- GaAl$_{2}$P$_{3}$ (space group Cmc2$_{1}$), Cmc21 atomic arrangement with 33% mixed pairs: PBE+D3 (remark: doubtful: it includes the strain energy of another functional's geometry) ΔE$_{f}$ -0.60 eV/atom
- TiWO$_{5}$ (space group I4mm): DFT-r2SCAN cell parameter a 5.144 Å, c lattice constant 9.217 Å, density 4.244 g cm⁻³, mean nearest-neighbour (NN) spacing 1.849 Å, shortest bond length from Ti to its first coordination sphere 1.872 Å, distance from Ti to its farthest first-shell neighbor 1.891 Å
- TaVN2 (space group Imm2), -4.5% uniaxial strain along [010], other dimensions held: PET-OMAD-S (machine-learned potential) strain energy E$_{s}$ 49.45 meV/atom, stress along the uniaxial loading direction (positive for tension) -38.61 GPa
- NbRu$_{2}$IrO$_{8}$ (space group Cmm2): PET-OMat-S (machine-learned potential) Hill shear modulus 88.16 GPa, E$_{Hill}$ 235.4 GPa
- Ge2SbGaS5 (space group P3m1): DFT-PBEsol (remark: doubtful: the gap is so narrow that the bands may be inverted) effective mass of electrons 0.26 m₀
- cubic CsGeI3 (space group Pm-3m): DFT-PBEsol (remark: doubtful: differences from other cells or methods may come from unequal k-meshes, smearings or other settings) calculated electronic band gap 0.34 eV; vs lab value: CsGeI3 (R3m): band gap 1.63 eV
- Co$_{5}$PdGe$_{2}$Si (space group Amm2), in the Pt$_{5}$PdGe$_{2}$Si lattice: DFT-PBE magnetization M 0.58 μB/atom
- Cd₆SeSTe₄ (space group P3, no. 143): DFT-PBE hole conductivity effective mass (directional harmonic mean) 0.140 m₀
- TaNbP$_{2}$ (space group C2), +1% isotropic strain within the (010) plane: DFT-PBE V/N 16.1 Å3/atom
- IrRh$_{2}$Al (space group P4/mmm), in the IrCo$_{2}$Al lattice: DFT-PBEsol mean Fermi speed 3.752 10⁵ m/s, orientationally averaged unscreened plasma frequency 6.609 eV, ħω_p,ab 6.827 eV, bare c-axis plasma frequency ω$_{p}$,c 6.148 eV, direction-averaged ρλ 5.728 10⁻¹⁶ Ω m², in-plane ρλ product 5.793 10⁻¹⁶ Ω m²
- Al$_{5}$BN$_{6}$ (space group P3m1): MACE-MPA-0 (machine-learned potential) V/N 9.9 Å3/atom
- MgCdSn2O6 (space group R3): mBJ hole conductivity effective mass (directional harmonic mean) 2.529 m₀
- HfZrS4 (space group P3m1): LDA+SOC hole conductivity effective mass (directional harmonic mean) 0.789 m₀
- HfTiSiGe (space group Pm), -1% isotropic strain within the (001) plane: DFT-PBEsol electronic density of states near the Fermi level (within about 0.2 eV) 0.340 states/eV per atom, strain energy E$_{s}$ 2.592 meV/atom, half-trace of the in-plane stress tensor (compression negative) -2.578 GPa
- CeOCl (space group P4/nmm): MACE-MPA-0 (machine-learned potential) (remark: without LO-TO splitting) maximum zone-center phonon frequency (no LO-TO splitting) 367 1/cm
- AlB5P6 (space group Cm), +1.6% uniaxial strain along [100]: DFT-PBE cell parameter a 5.870 Å, b lattice parameter 9.986 Å, c lattice constant 5.775 Å, density 2.785 g cm⁻³, mean nearest-neighbour (NN) spacing 2.007 Å, shortest bond length from P to its first coordination sphere 1.960 Å
- Zr$_{2}$Co$_{2}$AsSb (space group R3m): DFT-PBEsol (remark: doubtful) hole conductivity effective mass (directional harmonic mean) 1.012 m₀
- InGa5N6 (space group Cm): GFN1-xTB (tight binding) V/N 13.6 Å3/atom
- GeSc2Se2Te2 (space group I-4m2): DFT-r2SCAN effective mass of electrons 0.37 m₀
- Ga$_{3}$AlN$_{4}$ (space group Pm), -2.25% isotropic strain within the (001) plane: PET-OMAD-S (machine-learned potential) strain energy E$_{s}$ 13.45 meV/atom, half-trace of the in-plane stress tensor (compression negative) -8.738 GPa
- MgAg$_{2}$ (space group Immm): DFT-r2SCAN V/N 17.7 Å3/atom
- ErYGaCd (space group F$\bar{4}$3m): PET-OMat-S (machine-learned potential) V/N 24.2 Å3/atom
- Ge5Si3 (space group R3m), +1.5% uniaxial strain along [0001]: GFN1-xTB (tight binding) (remark: doubtful: the gap is so narrow that the bands may be inverted) effective mass of electrons 0.27 m₀
- 1T-PdTe$_{2}$, -3% isotropic strain within the (0001) plane: PET-OMAD-S (machine-learned potential) strain energy E$_{s}$ 14.02 meV/atom, half-trace of the in-plane stress tensor (compression negative) -2.400 GPa